| Formula | Symmetry | Method | Average volume per atom [Å³/atom] | experiment |
|---|---|---|---|---|
| Ir₂SrSi₂ | I4/mmm | DFT (PBE) | 18 | - |
| Ga₄In₂Ir₅ | I4/mmm | r2SCAN meta-GGA | 15 | - |
| IrLu₂Na | Fm3̄m | DFT (PBE) | 21 | - |
| KCaP | P4/nmm | r2SCAN+rVV10 | 31 | - |
| CaPrMg4 | P4/nmm | r2SCAN meta-GGA | 27 | - |
| Cu₂NiBa₂N₂ | Cmce | r2SCAN meta-GGA | 20 | - |
| Rh₅Ba₂B₄ | C2/m | r2SCAN meta-GGA | 17 | - |
| Ga₃Ni₃MnSi₂ | Cm | r2SCAN meta-GGA | 13 | - |
| WB₂P₄ | P6₃mc | r2SCAN meta-GGA | 14 | - |
| HgPt₂Sc₂ | P4mm | r2SCAN+rVV10 | 19 | - |
| La₃WO₉B | P6₃ | r2SCAN meta-GGA | 14 | volume 13.25 Å³/atom (diffraction) |
| RbI2 | P4/mmm | r2SCAN+rVV10 | 47 | - |
| PdRuCa₂ | Fm3̄m | r2SCAN+rVV10 | 20 | - |
| Heusler LaAu2In | Fm-3m | DFT (PBE) | 24 | - |
| CuMgP | Pnma | r2SCAN meta-GGA | 15 | - |
| InScSi | Cmcm | r2SCAN meta-GGA | 20 | - |
| ReAl6 | Cmcm | r2SCAN meta-GGA | 16 | - |
| InAuO₂ | P6₃/mmc | r2SCAN meta-GGA | 15 | - |
| ThRb₂F₆ | Immm | r2SCAN meta-GGA | 19 | ThRb2F6 (P-62m): volume 17.29 Å³/atom (diffraction) |
| WV | Cmmm | r2SCAN+rVV10 | 14 | - |
| BiNaCl₆ | R3̄ | vdW-DF3-opt2 | 27 | - |
| B₄AsP₃ | I4̄2m | r2SCAN meta-GGA | 12 | - |
| K₂TiCl₆ (potassium hexachlorotitanate(IV)) | P3̄1m | r2SCAN+rVV10 | 31 | K2TiCl6 (Fm-3m): volume 26.08 Å³/atom (diffraction) |
| PbIn₃Au₆ | P3̄m1 | r2SCAN meta-GGA | 22 | - |